Simulation summary

- ZnSnPAs in #25, -0.5% uniaxial deformation along [010]: rev-vdW-DF2 mean atomic volume 24.8 Å³ per atom
- Mg3ZnO4 in #12, under biaxial strain of -1.2% in the (001) plane: rigid-ion Morse (force field) mean atomic volume 9.3 Å³ per atom
- V10Sn3Si3 in P-62m, -3.6% biaxial strain in the (10-10) plane: PET-OMAD-S (machine-learned potential) mean atomic volume 14.2 Å³ per atom
- CdZnO2 in #160: PET-OMAD-S+D3(BJ) (machine-learned potential) mean atomic volume 13.5 Å³ per atom
- SiGe in I-4m2: GFN1-xTB (tight binding) mean atomic volume 17.9 Å³ per atom
- HfTi4S3Se7 in #156, under biaxial strain of -1.2% in the (0001) plane: r²SCAN+D3(BJ) mean atomic volume 21.3 Å³ per atom
- NaCl-type InP: SevenNet-l3i5 (machine-learned potential) mean atomic volume 21.3 Å³ per atom; vs lab value: InP (F-43m): volume = 25.27 Å³/atom (diffraction)
- In2GaAlP4 in #160: PBEsol mean atomic volume 22.8 Å³ per atom
- HfWN2 in #8: PBEsol mean atomic volume 10.8 Å³ per atom
- MnSi2 in #140: PBE mean atomic volume 12.5 Å³ per atom
- InGaO3 in #155, under biaxial strain of +2.4% in the (0001) plane: PBE mean atomic volume 12.0 Å³ per atom; vs lab value: unstrained InGaO3 (P63/mmc): volume = 11.42 Å³/atom (diffraction)
- LaYCu2Sb4 in #99, under biaxial strain of -1.2% in the (110) plane: SevenNet-l3i5 (machine-learned potential) mean atomic volume 23.8 Å³ per atom
- wurtzite ZnS in P63mc, -1.2% uniaxial strain along [11-20]: PBEsol mean atomic volume 19.2 Å³ per atom; vs lab value: unstrained ZnS (P63mc): volume = 19.81 Å³/atom (diffraction)
- La2MnAlO6 in P4/mmm, at 2.5 GPa: PET-OMat-S (machine-learned potential) mean atomic volume 11.5 Å³ per atom
- Hf3Ni3GeSi2 in #189, under 12 GPa pressure: CHGNet 0.3.0 (machine-learned potential) mean atomic volume 14.0 Å³ per atom
- layered perovskite KLaTiO4: revPBE mean atomic volume 15.0 Å³ per atom; vs lab value: volume = 14.20 Å³/atom (298 K, diffraction)